Calculated properties

Q: What does DFT-PBEsol give for Th4N4BrF3 (space group I4mm)?
A: The electron effective mass is 0.88 m_e.

Q: What does DFT (LDA) give for LaS2 (space group C2/m)?
A: The volume is 24.6 Å³/atom.
As measured, LaS2 (Pnma) has a volume of 22.93 Å³/atom (diffraction).

Q: What does DFT (LDA) give for TiSi2-type TiGe2 (-1.5% [001] uniaxial strain)?
A: The volume is 15.0 Å³/atom.
Measurements on unstrained TiGe2 (Fddd) find a volume of 15.97 Å³/atom (diffraction).

Q: What does DFT-PBEsol give for AuLaO2 (space group R-3m)?
A: The lowest optical phonon at the zone centre (negative if imaginary) is 82.83 cm⁻¹, the mean electronic relative permittivity is 5.239, the long-wavelength refractive index (mean over directions) is 2.289 and the birefringence (extraordinary less ordinary index) is -0.032.

Task: estimate the vdW-DF3-opt1 result for SrLaPd2Sb2 (space group P-3m1).
Answer: formation energy -1.04 eV/atom

Q: What does r²SCAN+D3(BJ)-ATM give for Ca2SnF8 (space group C2/m)?
A: The mean electronic relative permittivity is 2.172 and the long-wavelength refractive index (mean over directions) is 1.474.

Q: What does DFT (LDA) give for rhombohedral graphite (C) (-2.4% (0001) biaxial strain)?
A: The computed band gap is 0.00 eV.
As measured, unstrained C (diamond, Fd-3m) has a band gap of 5.4 eV (300 K).

Q: What does DFT-PBEsol give for Sc4Ir2Cu (space group R-3m)?
A: The formation energy is -0.70 eV/atom.

Q: What does rVV10 give for ZrSn2S4Se2 (space group Cm) (+1.5% biaxial strain in (010), no Poisson relaxation) (remark: without LO-TO splitting)?
A: The highest zone-center phonon is 304 cm-1.

Task: estimate the DFT-r2SCAN result for Ba2HfPdO6 (space group Fm-3m).
Answer: lowest optical phonon at the zone centre (negative if imaginary) 122.8 cm⁻¹, mean lattice thermal conductivity at 300 K 8.279 W/(m K) and mean lattice thermal conductivity at 300 K with a single isotope of each element 8.341 W/(m K)

Task: estimate the TM result for MgTiO3 (space group Cmcm) (in the unit cell of MgSiO3).
Answer: computed smallest direct gap 1.874 eV
As measured, unstrained MgTiO3 (R-3) has a band gap of 3.7 eV (298 K).

Task: estimate the M11 result for BaCaTe2 (space group P4/mmm).
Answer: computed smallest direct gap 6.664 eV